With DFT-PBEsol, we obtain for the (110) facet of half-Heusler MnNiSb (F-43m, No. 216) (d_slab = 4.2 Å) a calculated band-gap energy of 0.00 eV. In experiments on bulk MnNiSb (C1_b half-Heusler, F-43m), the band gap is 0 eV (metallic, no gap).

With HSEsol, we obtain for a sheet of S2W a calculated band-gap energy of 2.48 eV.

With DFT-PBE, we obtain for the (11-20) facet of C2ScV (R-3m, No. 166) (d_slab = 9.2 Å) a calculated band-gap energy of 0.00 eV.

With PBE0@PBE, we obtain for Cd4SeTe3 (P-43m, No. 215) a calculated band-gap energy of 1.90 eV.

With HSE06@PBE, we obtain for β-N4Si3 (P63/m, No. 176) a calculated band-gap energy of 5.86 eV. In the lab, N4Si3 (cubic spinel, Fd-3m) shows a band gap of 4.8 eV (powder, soft X-ray absorption and emission spectroscopy).

With vdW-DF-cx, we obtain for O2PbSn (Pmma, No. 51) a calculated band-gap energy of 0.32 eV.

With DFT-PBEsol, we obtain for the (010) surface of Fe3Ni (Cmmm) (7.8 Å film) a calculated band-gap energy of 0.00 eV.

Calculations on a sheet of Ge4S3Se with MS2 yield a calculated band-gap energy of 1.64 eV.

With HSE06@PBE, we obtain for the (100) surface of YNbO4 (P21) (5.1 Å film) a calculated band-gap energy of 4.54 eV. Measurements on bulk YNbO4 (monoclinic fergusonite, C2/c) find a band gap of 4.55 eV (powder, UV-vis diffuse reflectance).

Calculations on the (101) facet of Hf2Si (I4/mcm, No. 140) (d_slab = 10.0 Å) with DFT-r2SCAN yield a calculated band-gap energy of 0.00 eV.

With HSE06@PBE, we obtain for a (110) film of BaCl2 (t ≈ 10 Å, outermost Ba atoms replaced with Ca) a calculated band-gap energy of 5.65 eV.

With PBE0@PBE, we obtain for a sheet of PtSe8Sn3 (C2/m, No. 12) (thickness 1 layer) a calculated band-gap energy of 2.22 eV.

With optB88-vdW, we obtain for CSiTa2 (P4/mmm, No. 123) a calculated band-gap energy of 0.00 eV.

With HSE06+D3(BJ), we obtain for K2AgAs (Cmcm) a calculated band-gap energy of 1.68 eV.

With RPBE, we obtain for the (11-20) facet of AuS2Y (P3m1, No. 156) (d_slab = 11.0 Å) (remark: doubtful: the cells may differ in a second way, such as a distortion that only some of them made, so their differences needn't come from the stated change) a calculated band-gap energy of 0.78 eV.

Calculations on bismoclite (BiClO) with DFT-r2SCAN yield a calculated band-gap energy of 3.06 eV. Measurements on it find a band gap of 3.2 eV (indirect).